Within PBE, monoclinic Pt3CoGe2Si2 in Pm is found to have an atomic volume of 15.2 A^3/atom.
monoclinic TaW4 in C2/m ((001) plane strained biaxially by +1.2%) was studied in PBEsol, where its atomic volume equals 16.2 A^3/atom.
hexagonal Pt2Sn3 in P63/mmc was studied in PET-OMat-S (machine-learned potential), where its atomic volume equals 22.4 A^3/atom. As measured, it has a volume of 21.08 Å³/atom (diffraction).
CuCr4AlTe8 in F-43m (+2.4% uniaxial strain along [110]) was studied in PBE, where its atomic volume equals 26.5 A^3/atom.
orthorhombic Sc3W3Bi2 in Amm2 (pressure: 2 GPa) was studied in PET-OMAD-S (machine-learned potential), where its atomic volume equals 19.8 A^3/atom.
monoclinic Sn2SSe3 in C2/m ((100) plane strained biaxially by +2%) was studied in PBE+D3(BJ), where its atomic volume equals 25.2 A^3/atom.
Within PET-OMat-S (machine-learned potential), tetragonal Re3Mn3In2C2 in P-4m2 (remark: not the ground state) is found to have an atomic volume of 13.5 A^3/atom.
hexagonal TaReS2Se2 in P-6m2 was studied in PBE+D3(BJ), where its atomic volume equals 18.6 A^3/atom.
hexagonal MoN in P63/mmc ((0001) plane strained biaxially by -1.6%) was studied in r²SCAN, where its atomic volume equals 9.8 A^3/atom. When unstrained MoN (P63mc) is measured, the volume is 10.01 Å³/atom (diffraction).
orthorhombic GaBNSb in Pmm2 was studied in rev-vdW-DF2, where its atomic volume equals 17.0 A^3/atom.
rhombohedral Cd3Mg4S4Se3 in R3m was studied in PBEsol, where its atomic volume equals 25.0 A^3/atom.
Within PET-OMat-S (machine-learned potential), Ge5S4Se in I4/mmm is found to have an atomic volume of 20.7 A^3/atom.
monoclinic Cd4S3Se in C2/m ((001) plane strained biaxially by -1%) was studied in r²SCAN, where its atomic volume equals 20.8 A^3/atom.
Within SevenNet-l3i5 (machine-learned potential), Co4Al3Si in R3 (+0.8% biaxial strain in the (0001) plane) is found to have an atomic volume of 12.0 A^3/atom.
Within PBEsol, tetragonal LaBiAl2O6 in P42/mcm is found to have an atomic volume of 10.7 A^3/atom.
Within PBEsol, rhombohedral InAl3O6 in R3 ((0001) plane strained biaxially by -1.2%) is found to have an atomic volume of 9.3 A^3/atom.
tetragonal CaTiB4C4 in P4/m was studied in MACE-MPA-0 (machine-learned potential), where its atomic volume equals 9.3 A^3/atom.
Within PBE, zinc-blende SiGe in F-43m is found to have an atomic volume of 21.9 A^3/atom.
Within GFN1-xTB (tight binding), rhombohedral Ge4Si in R-3m is found to have an atomic volume of 23.9 A^3/atom.
monoclinic In3As2Sb in Cm (Cm ordered phase, 44% dissimilar pairs) was studied in r²SCAN, where its atomic volume equals 30.7 A^3/atom.
VMn in Pm-3m (-2% biaxial strain in the (001) plane) was studied in PET-OMat-S (machine-learned potential), where its atomic volume equals 11.5 A^3/atom. When unstrained VMn (Pm-3m) is measured, the volume is 12.19 Å³/atom (diffraction).
Within PET-OMat-S (machine-learned potential), monoclinic Pt2Ni2SiGe3 in Pm ((001) plane strained biaxially by +1.5%) is found to have an atomic volume of 15.1 A^3/atom.
Within PBEsol, olivine LiCdPO4 (-0.75% [100] uniaxial strain) is found to have an atomic volume of 11.5 A^3/atom. In the lab, unstrained LiCdPO4 (Pna21) shows a volume of 11.54 Å³/atom (diffraction).
rock-salt TaC in Fm-3m was studied in r²SCAN, where its atomic volume equals 11.1 A^3/atom. In experiments on it, the volume is 11.04 Å³/atom (diffraction).
Within EAM (force field), hexagonal close-packed Ta (remark: doubtful: it relaxed to a cell whose proportions differ from the given one's by over 8%) is found to have an atomic volume of 17.7 A^3/atom. Measurements on Ta (P-421m) find a volume of 18.34 Å³/atom (diffraction).
orthorhombic Ni5AuSn2 in Amm2 was studied in PBEsol, where its atomic volume equals 13.4 A^3/atom.
tetragonal TaTiN2 in P4/mmm was studied in CHGNet 0.3.0 (machine-learned potential), where its atomic volume equals 10.2 A^3/atom.
Within PET-OMAD-S (machine-learned potential), hexagonal Tl2Se in P63/mmc (pressure: 0.5 GPa) is found to have an atomic volume of 27.2 A^3/atom.
Within PBEsol, rhombohedral GaAl4P5 in R3m ((0001) plane strained biaxially by +3%) is found to have an atomic volume of 21.3 A^3/atom.
Bi4Te3SSe2 in Pm (-3% uniaxial strain along [001]) was studied in PET-MAD-S 1.6+D3(BJ) (machine-learned potential), where its atomic volume equals 30.8 A^3/atom.
tetragonal Ag4SbAs in P4mm (+3% [100] uniaxial strain) was studied in PET-OMat-S (machine-learned potential), where its atomic volume equals 20.5 A^3/atom.
monoclinic HgZn5Se6 in Pm was studied in PET-OMat-S (machine-learned potential), where its atomic volume equals 24.7 A^3/atom.